DFT results

With PBEsol, we obtain for Ge2SSnTe2 in P3m1, trigonal a mean atomic volume of 25.5 Å3/atom.
With MS1, we obtain for Ba4Bi2CaO2 in P4/mmm, tetragonal a mean atomic volume of 32.8 Å3/atom.
Calculations on CaO5Ti2 in Pmmn, orthorhombic with r²SCAN yield a mean atomic volume of 12.8 Å3/atom.
Calculations on Ba3STe2 in I4/mmm, tetragonal with PBEsol yield a mean atomic volume of 38.7 Å3/atom.
Experimentally, unstrained AuSn (P63/mmc) has a volume of 22.35 Å³/atom (diffraction). With PBEsol, we obtain for delta-AuSn ((0001) biaxial strain, ε = +1.2%) a mean atomic volume of 22.9 Å3/atom.
With SevenNet-0 (machine-learned potential), we obtain for CCuIrLa2 in P4/mmm, tetragonal a mean atomic volume of 22.3 Å3/atom.
With HSE06, we obtain for Au5Mn in P-62m, hexagonal (at 3 gigapascals) a mean atomic volume of 17.1 Å3/atom.
Calculations on LiCuInAlSe4 in I-4 with vdW-DF3-opt2 yield a mean atomic volume of 23.7 Å3/atom.
Calculations on CoLi7 in I4/mmm, tetragonal with PBEsol yield a mean atomic volume of 16.5 Å3/atom.
As measured, CoFe (Pm-3m) has a volume of 11.66 Å³/atom (diffraction). Calculations on B2 CoFe in Pm-3m, cubic with SCAN yield a mean atomic volume of 11.2 Å3/atom.
With r²SCAN, we obtain for Cs2I4Pb in C2/m, monoclinic a mean atomic volume of 49.0 Å3/atom.
With r²SCAN, we obtain for Fr2Hg2Li2Se3Te in C2, monoclinic a mean atomic volume of 31.1 Å3/atom.
Experimentally, BP (F-43m) at ambient pressure has a volume of 11.68 Å³/atom (diffraction). With PET-OMat-S (machine-learned potential), we obtain for BP in P63/mmc, hexagonal (at 2 gigapascals) a mean atomic volume of 10.2 Å3/atom.
Calculations on ScGaAl2N4 in Cmmm with r²SCAN yield a mean atomic volume of 9.4 Å3/atom.
Calculations on HgMg4O5 in I4/m, tetragonal with r²SCAN yield a mean atomic volume of 10.5 Å3/atom.
Calculations on Mo4TaW in Cmmm, orthorhombic with r²SCAN yield a mean atomic volume of 16.0 Å3/atom.
Calculations on Lu2S in P4/nmm, tetragonal with r²SCAN yield a mean atomic volume of 23.0 Å3/atom.
Calculations on NaAgLiSb in P63mc with PBEsol yield a mean atomic volume of 21.3 Å3/atom.
As measured, BAs (F-43m) has a volume of 13.63 Å³/atom (diffraction). Calculations on cubic BAs in F-43m with PET-OMat-S+D3(BJ) (machine-learned potential) yield a mean atomic volume of 13.6 Å3/atom.
Calculations on C2KPtRb in P3m1, trigonal with PBEsol yield a mean atomic volume of 24.5 Å3/atom.
Calculations on Na4BaSr3As4 in P-43m with HSE06 yield a mean atomic volume of 32.1 Å3/atom.
Calculations on BBaBiO4 in C2/m, monoclinic with r2SCAN+D3(BJ)-ATM yield a mean atomic volume of 15.4 Å3/atom.
Measurements on HfO2 (P21/c) find a volume of 11.53 Å³/atom (diffraction). With PBEsol0, we obtain for rutile HfO2 a mean atomic volume of 12.3 Å3/atom.
With PBEsol, we obtain for Pb3S3Se2Sn2 in R3m, rhombohedral (at 1 gigapascals) a mean atomic volume of 25.5 Å3/atom.
Calculations on RuRh4Ti5 in P4/mmm with PBEsol yield a mean atomic volume of 14.4 Å3/atom.
With r²SCAN, we obtain for AgSbSr2 in R-3m, rhombohedral a mean atomic volume of 31.3 Å3/atom.
Experimentally, AlN (P63mc) has a volume of 10.43 Å³/atom (diffraction). Calculations on wurtzite AlN in P63mc with SCAN+rVV10 yield a mean atomic volume of 10.3 Å3/atom.
Calculations on HgPSb in P3m1, trigonal with PBEsol yield a mean atomic volume of 23.2 Å3/atom.
Calculations on FrRbS4 in C2/m, monoclinic with PBEsol yield a mean atomic volume of 29.4 Å3/atom.
Calculations on P2Pt3 in P-4m2, tetragonal with PBEsol yield a mean atomic volume of 15.4 Å3/atom.
With PBEsol, we obtain for SnHgS2 in P-3m1 a mean atomic volume of 25.1 Å3/atom.
Calculations on Al3In2N5 in R-3m, rhombohedral (at 7.5 gigapascals) with PBEsol yield a mean atomic volume of 9.7 Å3/atom.